At the DFT (r2SCAN) level, CdLiP (space group Pnma) shows a mean atomic volume of 19.1 Å³/atom.

According to DFT (r2SCAN), HfN3Ta (space group R3c) has an enthalpy of formation of -1.51 eV/atom.

According to DFT (r2SCAN), B4Co2Ru2Y (space group Pmmn) has a crystallographic density Dx of 7.84 g/cm³, an E_hull (compound itself excluded from the hull) of 42 meV/atom, a cohesive energy per atom of 6.10 eV/atom and a DOS at EF of 0.30 per eV per atom.

According to a study of an altermagnet's splitting in HSE06 (with r²SCAN+U's k-mesh correction), Cl6CrMn2 (space group Pnnm) has an average altermagnetic splitting ⟨ΔE⟩ from HSE06 of 0.129 eV.

According to PBEsol+U+V, tetragonal spinel CoO4V2 (element: V) has a mean Hubbard parameter U from linear-response calculations of 5.85 eV, a metal–ligand Hubbard ⟨V⟩ (LR) of 0.98 eV and a PBEsol+U+V d-orbital weight at the VBM of 54 %.

According to DD-r²SCANH with spin-orbit coupling, CuP2S6Tl (space group R3) has a computed band gap of 1.62 eV.

At the DFT (r2SCAN) level, LuReOsSi2 (space group I-4m2) shows a maximum on-site magnetic moment of 0.27 Bohr magnetons, a saturation magnetization of 0.10 T, an absolute spin polarisation at the Fermi level of 3 % and a lowest energy among non-FM spin configurations, referenced to FM of 5.6 meV per magnetic atom.

At the r²SCAN+rVV10 level, C15F2Tl2 (space group Pm) shows an enthalpy of formation of -0.38 eV/atom.

At the r²SCAN+U level, CrO4RhSr (space group P21/m) shows a mean atomic volume of 13.0 Å³/atom.

According to an optimally tuned hybrid, K2P3 (space group Fmmm) has a computed band gap of 1.98 eV.

At the DFT (r2SCAN) level, SrP2 (space group P21/c) shows a computed band gap of 1.05 eV. In the lab, it shows a band gap of 1.3 eV (UV-vis spectroscopy).

According to r²SCAN+rVV10, BaNO2V (space group Cm) has an enthalpy of formation of -2.39 eV/atom.

At the PBE force theorem, mean field level, BaFePdAs2 (space group I4/mmm) (transition: Néel) shows a MFA Néel temperature from force-theorem Jij of 550 K.

According to DFT (r2SCAN), Ir4Ni3Re2 (space group P4/mmm) has a bulk modulus K of 328 GPa.

According to DFT (r2SCAN), GaHf2Sb3 (space group P-4m2) has an enthalpy of formation of -0.51 eV/atom.

According to DFT (r2SCAN), Co3FeS4 (space group P-42m) has an enthalpy of formation of -0.43 eV/atom.

At the spin-polarised G0W0 from r²SCAN (with PBE+U's spin-orbit coupling added) level, F6FeRb3 (space group Fm-3m) shows a conduction band edge spin splitting (r2SCAN+G0W0 with SOC) of 1.22 eV, a QP gap Eg (G0W0/r2SCAN, with spin-orbit interaction) of 6.81 eV and an energy of the lowest unoccupied d level above the conduction band minimum (G0W0 on r2SCAN, with SOC) of 0.00 eV.

According to r²SCAN0, AlF6K2Li (space group P63mc) has an enthalpy of formation of -3.57 eV/atom.

According to r²SCAN+rVV10, K2NiO2 (space group Cmmm) (ISPIN = 1) has a shear modulus of elasticity of 29 GPa and a Young's modulus (Y) of 76.8 GPa.

According to r²SCANh, ilmenite CdTiO3 (space group R-3) has a computed minimum vertical gap between the valence and conduction bands of 4.52 eV, a crystallographic density Dx of 5.90 g/cm³ and an E_hull (compound itself excluded from the hull) of -27 meV/atom. In experiments on CdTiO3 (R-3), the density is 5.8 g/cm³ (ilmenite). In experiments on CdTiO3 (R-3), the band gap is 4.03 eV (film, 174.85 nm, UV-Vis transmission).

According to r²SCAN+U, O5VW (space group P4/n) has a mean atomic volume of 13.7 Å³/atom.

At the r²SCAN+rVV10 level, BaTe3Tl4 (space group P4/ncc) shows a net magnetic moment μ of 0.00 μ_B/atom.

At the hybrid DFT (HSE06) level, LiClO4 (lithium perchlorate) (space group I-4) shows a net magnetic moment μ of 0.00 μ_B/atom.

At the DFT (r2SCAN) level, BaGe3 (space group P63/mmc) shows an enthalpy of formation of -0.39 eV/atom.

According to r²SCAN+U, VP2O7 (space group C2/c) (remark: the magnetic order is undecided) has a maximum on-site magnetic moment of 0.72 Bohr magnetons, a saturation magnetization of 0.00 T and a lowest energy among non-FM spin configurations, referenced to FM of 0.0 meV per magnetic atom.

According to r²SCAN+U, RaCrO3 (space group P63/mmc) has a net magnetic moment μ of 0.40 μ_B/atom.

At the r²SCAN+rVV10 level, monoclinic holmium oxyhydroxide (remark: 4f moments left out) shows a net magnetic moment μ of 0.00 μ_B/atom.

At the the learned potential PET-OMATPES, at its own relaxed structure and not DFT's level, U2C2As (space group C2/m) shows a volume V after geometry optimisation with a machine-learned force field of 17.40 Å³/atom, an E_f (MLIP energies, MLIP-relaxed geometries) of -0.651 eV/atom and a machine-learned force field energy above the hull of competing phases at MLFF-optimised geometries of -22 meV/atom.

According to DFT (r2SCAN), YPtSi (space group P-6m2) has an enthalpy of formation of -1.26 eV/atom.

At the r²SCAN+U level, Cl11Fr7Ni2 (space group C2/m) shows a crystallographic density Dx of 4.63 g/cm³ and an E_hull (compound itself excluded from the hull) of 41 meV/atom.

At the r²SCANh level, Ge(SO4)2 (space group P21/c) shows a net magnetic moment μ of 0.00 μ_B/atom.

At the r²SCAN+rVV10 level, MnRhTe (space group F-43m) shows a mean atomic volume of 19.0 Å³/atom.